First-principles data

| crystal | space group | system | experiment | functional | volume [A^3/atom] |
|---|---|---|---|---|---|
| In₃Ga₂AlN₆ | Cm, No. 8 | +0.5% uniaxial strain along [001] | - | PBE | 14 |
| YLuF₆ | P2/m, No. 10 | - | - | PBEsol | 14 |
| SnGeSTe | R3m, No. 160 | -1.2% biaxial strain in the (0001) plane | - | CHGNet 0.3.0 (machine-learned potential) | 26 |
| gamma-magnesium orthosilicate | - | - | volume 9.36 Å³/atom (diffraction) | PET-MAD-S 1.6 (machine-learned potential) | 9 |
| CoCuAl2 | Cmmm | - | - | EAM (force field) | 16 |
| cubic niobium nitride | - | - | volume 10.52 Å³/atom (diffraction) | PBEsol | 10 |
| TaGeSi | I4mm, No. 107 | -1% uniaxial strain along [110] | - | r2SCAN | 15 |
| Au2ZnSnSe4 | I-42m | - | - | PET-OMat-S (machine-learned potential) | 27 |